Relaxed structures from a DFT study of SiGe (F-43m) with Cd on 6.25% of the Si sites (1.5×10²¹ cm⁻³); ordered alloy, periodic array of neutral dopants, at the undoped r2SCAN lattice

They can include metastable forms, forms that only their symmetry keeps from distorting, and reference structures, such as a clean host or a free molecule. Many lattices were held, and may come from another functional.

A doped cell (CdGe16Si15, net moment 0.8 μB), relaxed in r2SCAN on the undoped crystal's lattice:
{"group": "I-43m", "cell": {"a": 11.094}, "sites": [["Cd", "2a", 0, 0, 0], ["Ge", "8c", 0.1329, 0.1329, 0.8671], ["Ge", "24g", 0.1234, 0.1234, 0.3743], ["Si", "6b", 0, 0, 0.5], ["Si", "24g", 0.001, 0.2518, 0.7482]]}

A doped cell (CdGe16Si15), relaxed in r2SCAN on the undoped crystal's lattice:
{"group": "I-43m", "cell": {"a": 11.094}, "sites": [["Cd", "2a", 0, 0, 0], ["Ge", "8c", 0.1324, 0.1324, 0.8676], ["Ge", "24g", 0.1234, 0.1234, 0.3743], ["Si", "6b", 0, 0, 0.5], ["Si", "24g", 0.001, 0.2517, 0.7483]]}
